scheelite-type PbWO4, (001) face, thickness t = 14.9 Å / PBE0@PBE / computed bandgap energy 5.05 eV [measured: bulk PbWO4 (scheelite, I41/a): band gap 3.9 eV]
LaSO (space group Cmce) / HSE06@PBE / computed bandgap energy 2.55 eV [measured: optical gap 2.56 eV (the onset of absorption within the sulphur pairs, at an unstated temperature, by diffuse reflectance, on a powder)]
SrPb3 (space group Pm-3m) / DFT (PBE) / computed bandgap energy 0.00 eV [measured: band gap 0 eV (a metal, no gap)]
MgS (space group P6_3mc) / HSE06@PBE / computed bandgap energy 4.64 eV
SbBr3 (space group C2/m), two-dimensional structure, 1 monolayer / PBE+D3(BJ) / computed bandgap energy 2.47 eV
monoclinic HfO2 (space group P2_1/c) / DFT (PBEsol) / computed bandgap energy 3.80 eV [measured: band gap 5.8 eV (monoclinic)]
w-BN / GW (G0W0@PBE) / computed bandgap energy 6.73 eV [measured: BN (hexagonal layered, P63/mmc): band gap 6.08 eV (two-photon excitation spectroscopy)]
ScGa2PO7 (space group Cm) / TASK / computed bandgap energy 6.17 eV